Q: What does PBE+D3(BJ) give for NbSe₄W (space group Cm)?
A: The average volume per atom is 20 Å3/atom.

Task: estimate the PBE0@PBE result for the (112̄0) surface plane of aluminum oxide (space group R3̄) (7.2 Å thin film).
Answer: EA 2.9 eV
When Al2O3 (phase not stated) is measured, the electron affinity is 1.92 eV.

Task: estimate the PET-MAD-S 1.6 (machine-learned potential) result for the (100) surface plane of AuPtSn₈ (space group C222) (9.7 Å thin film) (remark: doubtful: the cells may differ in a second way, such as a distortion that only some of them made, so their differences needn't come from the stated change).
Answer: specific surface energy 0.6 J m-2

Q: What does DFT-PBE give for silicon dioxide (space group I4̄)?
A: The computed minimum vertical band gap is 5.633 eV.
When SiO2 (P42/mnm) is measured, the optical gap is 8.75 eV (single crystal, 290 K, optical absorption threshold).

Task: estimate the PET-OMAD-S (machine-learned potential) result for Br substituting for Se (site 4 of 5) in Cd6SSe5 (space group Cm) (1 in 15).
Answer: ΔE_sub 0.0 eV

Q: What does AM05 give for oxygen-site nitrogen in calcite-type scandium borate (dopant: N, 8.33%)?
A: The net spin magnetisation per cell is 1 μ_B and the largest local spin magnetic moment μ_spin is 0.525 μ_B.

Q: What does MACE-MPA-0 (machine-learned potential) give for ordered Ta₀.₅Nb₀.₅N (space group Imm2)?
A: The frequency of the lowest Γ-point optical mode (negative values denote imaginary frequencies) is 178.5 cm-1.

Q: What does DFT (LDA) give for PtSe₂Te₂Ti (space group Pm)?
A: The density of states within about 0.4 eV of the Fermi energy is 0.299 states/eV per atom.

Q: What does DFT-PBE give for the (001) surface plane of monoclinic hafnia (space group P2₁/c) (5.2 Å thin film) (remark: doubtful: the cells may differ in a second way, such as a distortion that only some of them made, so their differences needn't come from the stated change)?
A: The EA is 2.7 eV.
Experiment gives HfO2 (phase not stated) an electron affinity of 2.7 eV.

Q: What does HSE06@PBE give for a 2D sheet of NbReS₆W?
A: The ionisation energy is 6.0 eV.

Task: estimate the PET-OMat-S (machine-learned potential) result for the (001) surface plane of IKO₄ (space group I4₁/a) (6.5 Å thin film).
Answer: specific surface energy 0.1 J m-2

Q: What does optB86b-vdW give for nitrogen-site carbon (site 4 of 6) in Al₃B₅N₈ (space group Cm) (site fraction 1/16) (remark: doubtful)?
A: The net spin magnetisation per cell is 0.497 μ_B and the largest local spin magnetic moment μ_spin is 0.170 μ_B.

Task: estimate the MS2 result for zirconium-site hafnium in ordered Zr₀.₅Ti₀.₅H₂ (space group C2/m) (site fraction 1/4).
Answer: density of states within about 0.4 eV of the Fermi energy 0.299 states/eV per atom

Task: estimate the DFT-r2SCAN result for tellurium-site antimony (next to 4 Cd) in Cd₂MgTe₃ (space group P3m1) (site fraction 1/12) (remark: doubtful: the moment doesn't fit the electron count, so bands are partly filled on this k-mesh).
Answer: computed widest band gap in the vicinity of the Fermi level 1.122 eV and computed E_LUMO − E_HOMO 0.000 eV

Task: estimate the HSE06@PBE result for PdPtS₂Se₂ (space group Pc).
Answer: computed minimum vertical band gap 1.529 eV

Task: estimate the SevenNet-l3i5 (machine-learned potential) result for the (010) surface plane of ordered MgS₀.₅Te₀.₅ (space group Cm) (4.3 Å thin film).
Answer: specific surface energy 0.3 J m-2